Calculated properties

crystal	symmetry	system	theory	remark	result	experiment
YScCu2Te4	P2/m	-	AM05	-	ΔEf -0.81 eV per atom	-
ordered Mg0.2Cd0.8O	I4/m	+1% uniaxial strain parallel to [100]	hybrid DFT (HSE06)	-	computed band gap 1.25 eV	-
zinc(II) selenide	I-43m	-	DFT-PBEsol	-	threshold energy for strong absorption (10 per micrometer) 2.848 eV; power reflection coefficient at 589 nm 22.38 %; refractive index at a wavelength of 589 nm 2.778; optical extinction coefficient at a wavelength of 589 nm 0.205; refractive index at a wavelength of 193 nm 1.817; optical extinction coefficient at a wavelength of 193 nm 1.767	ZnSe (cubic, F-43m): refractive index 2.6 (single crystal, at 633 nm)
hcp cadmium metal	-	at p = 1.5 GPa	optB88-vdW	-	DOS near EF (about ±0.2 eV) 0.312 states/eV per atom	-
full-Heusler Co2FeIn	-	-	MGGAC	-	magnetic moment per atom 1.39 μ_B/atom	-
Cu5Sn4	I4/mmm	lattice fixed to that of Cu5Al4	DFT (r2SCAN)	-	average nearest-neighbor distance ⟨dNN⟩ 2.445 Å; average Sn-site bond length (12 nearest neighbors) 2.701 Å	-
Ti2Pd3NiGe3	Amm2	under biaxial strain of +1.5% in the (001) plane	DFT (r2SCAN)	-	DOS near EF (about ±0.2 eV) 0.874 states/eV per atom; strain energy 4.554 meV per atom; average in-plane normal stress (+ tensile, − compressive) 3.274 GPa	-
Fe2P2N3Br3	P1	-	MS0	doubtful	direction-averaged hole mass mh (harmonic mean) 3.062 m_e	-
aluminium monoselenide	-	atomically thin sheet, -1% in-plane biaxial strain	DFT-PBEsol	without LO-TO splitting	top zone-centre optical mode 461 cm-1	-
Ba2Au5BiSb2	P-4m2	-	DFT (r2SCAN)	-	cell volume per atom 28.0 Å^3/atom	-
ordered PbS0.5Te0.5	R3m	under biaxial strain of -1% in the (0001) plane	SevenNet-l3i5 (machine-learned potential)	-	cell volume per atom 30.8 Å^3/atom	-
MoCoFe2	P4/mmm	-	DFT-PBEsol	-	cell volume per atom 11.3 Å^3/atom	-
Ba2Pt6Si	C2/m	-	hybrid DFT (HSE06)	-	computed band gap 0.00 eV	-
Li2TlNbO4	I-42m	-	G0W0+BSE	-	n at 589 nm including e–h interaction 2.232	-
MgLa2CoO6	R-3	[0001] axis strained by +1.6%, remaining dimensions unchanged	SOGGA11	-	magnetic moment per atom 0.10 μ_B/atom	-
monoclinic NaHO	P21/m	-	DFT-PBEsol	-	mean first-shell distance ⟨R⟩ for the O site 0.975 Å	-
1T-NbSe2	P-3m1	+2.4% uniaxial strain along [11-20]	rVV10	-	cell volume per atom 22.9 Å^3/atom	unstrained NbSe2 (P-6m2): volume 21.56 Å³/atom (diffraction)
CrBi4Te7	C2/m	-	DFT (LDA)	-	magnetic moment per atom 0.33 μ_B/atom	-
LaZrSbO6	P312	-	vdW-DF-C09	-	ΔEf -2.78 eV per atom	-
Sc2Ga4AlInO12	C2	-	DFT (r2SCAN)	doubtful	direction-averaged hole mass mh (harmonic mean) 2.385 m_e	-
ScTiAg4	P4/mmm	-	SOGGA	-	magnetic moment per atom 0.09 μ_B/atom	-
CF5NS2	P-1	under biaxial strain of +1% in the (100) plane	HSE06+D3	-	lattice parameter a 4.813 Å; lattice parameter b 7.399 Å; cell parameter along the c axis 8.022 Å; crystallographic density Dx 2.167 g/cm³; average nearest-neighbor distance ⟨dNN⟩ 1.492 Å; minimum distance from C to its nearest neighbors 1.216 Å	CF5NS2 (P-1): a = 4.851, b = 7.407, c = 7.946 Å (single crystal, low-temperature single-crystal X-ray diffraction, on the paper's own axes)
MgLa2ZrO6	R-3	under biaxial strain of +1% in the (0001) plane	DFT-PBEsol	-	direction-averaged hole mass mh (harmonic mean) 1.103 m_e; median of the optical transition energies 7.992 eV; strain energy 2.571 meV per atom; average in-plane normal stress (+ tensile, − compressive) 3.416 GPa	-
Sc3SnC2	P63/mmc	-	DFT (LDA)	-	DOS near EF (about ±0.4 eV) 0.554 states/eV per atom	-
GaIn3AlN5	R3m	lattice fixed to that of ScIn3AlN5	HISS	-	computed band gap 1.81 eV	-
Hg2Cd3Te5	R3m	-	DFT (r2SCAN)	-	computed band gap 0.28 eV	-
thallium arsenic selenide	R3m	+2.25% uniaxial strain parallel to [1-100]	TPSS	-	cell volume per atom 29.7 Å^3/atom	unstrained Tl3AsSe3 (R3m): volume 28.50 Å³/atom (diffraction)
BaPbAl4Se4Te4	C222	-	evGW0@r2SCAN	-	threshold energy for strong absorption (10 per micrometer) 3.236 eV; power reflection coefficient at 589 nm 22.27 %; refractive index at a wavelength of 589 nm 2.788; optical extinction coefficient at a wavelength of 589 nm 0.000; refractive index at a wavelength of 193 nm 2.069; optical extinction coefficient at a wavelength of 193 nm 2.033	-
Li5HF4	C2/m	-	DFT (r2SCAN)	-	crystallographic density Dx 2.347 g/cm³; average nearest-neighbor distance ⟨dNN⟩ 1.983 Å; lattice parameter a 9.352 Å; lattice parameter b 2.814 Å; cell parameter along the c axis 6.905 Å; angle β between the conventional lattice vectors a and c 119.6 °	-
TaNbCo3Cu	R3m	-	DFT (LDA)	-	DOS near EF (about ±0.2 eV) 1.151 states/eV per atom	-
TiFe2Cd	P4/mmm	-	hybrid DFT (HSE06)	doubtful	computed band gap 0.00 eV	-
Mg2CdS2Te	Cmc21	under biaxial strain of +3% in the (001) plane	hybrid DFT (HSE06)	-	maximum distance from Te to its first-shell neighbors 2.871 Å; ε⊥ (normal to the (001) plane) -2.629 %	-